First-principles data

Q: What does DFT-r2SCAN give for MoBaN2 [P4/nmm, No. 129]?
A: The density is 6.56 g/cm³, the cohesive energy is 4.98 eV/atom and the states at Fermi level is 0.51 per eV per atom.

Q: What does DFT-r2SCAN give for RhCoFe2N [P4/mmm, No. 123]?
A: The density is 8.59 g/cm³, the energy above competing phases is 76 meV/atom, the cohesive energy is 4.97 eV/atom and the states at Fermi level is 0.54 per eV per atom.

Task: estimate the DFT-PBE result for AlLiSiS4 [I-4, No. 82].
Answer: density 2.12 g/cm³, energy above competing phases 33 meV/atom and cohesive energy 4.12 eV/atom

Q: What does HSEsol give for Hg2Rb2Te3 [I4/mmm, No. 139] (spin-unpolarized)?
A: The calculated band gap is 0.00 eV.

Task: estimate the DD-r²SCANH with spin-orbit coupling result for SrLi2Te2 [P-3m1, No. 164].
Answer: excess of the least direct gap over the band gap by DD-r2SCANH 0.81 eV

Q: What does DFT-r2SCAN give for MnNb2Si2 [P4/mbm, No. 127]?
A: The net moment is 0.00 μB per atom.

Q: What does DFT-r2SCAN give for VCrLiO4 [Imma, No. 74]?
A: The largest atomic moment is 2.33 μB and the magnetisation is 0.00 T.

Task: estimate the DFT-PBE result for VSrCsO4 [P3, No. 143].
Answer: density 4.10 g/cm³, energy above competing phases 25 meV/atom and cohesive energy 5.48 eV/atom

Task: estimate the r²SCAN+U result for VLuO3 [Fddd, No. 70].
Answer: largest atomic moment 1.47 μB, magnetisation 0.00 T and lead of parallel spins over the best other order -45 meV per magnetic atom
Experimentally, VLuO3 (Pnma) has an ordered moment of 1.2 μB (single crystal, for V, single-crystal neutron diffraction and spherical neutron polarimetry).

Task: estimate the DFT-PBE result for UThP2 [R-3m, No. 166].
Answer: largest atomic moment 1.87 μB, magnetisation 0.00 T, size of the spin polarisation at Fermi level 0.0 % and lead of parallel spins over the best other order -25 meV per magnetic atom

Task: estimate the DFT-r2SCAN result for V2MgO5 [Cmcm, No. 63] (bands: r2scan).
Answer: width of the frontier d band 1.05 eV, strongest hopping in the frontier d bands 0.101 eV, dimensions in which the strong hoppings join the ions 2 and spread of the frontier d orbitals' levels 0.00 eV

Task: estimate the DFT-PBE result for ZnCs3Cl5 [I4/mcm, No. 140].
Answer: energy of formation -1.81 eV per atom

Q: What does DFT-r2SCAN give for VCrAlTe4 [Pmc21, No. 26]?
A: The volume is 28.1 Å³ per atom.

Q: What does DFT-PBE give for RbMnCrF6 [P42/mmc]?
A: The net moment is 0.89 μB per atom.

Q: What does r²SCAN+rVV10 give for ReNa2Cl6 [Fm-3m, No. 225]?
A: The largest atomic moment is 1.79 μB, the magnetisation is 0.00 T and the lead of parallel spins over the best other order is -26 meV per magnetic atom.

Task: estimate the DFT-r2SCAN result for Os2PbO6 [P-31m, No. 162].
Answer: calculated band gap 1.01 eV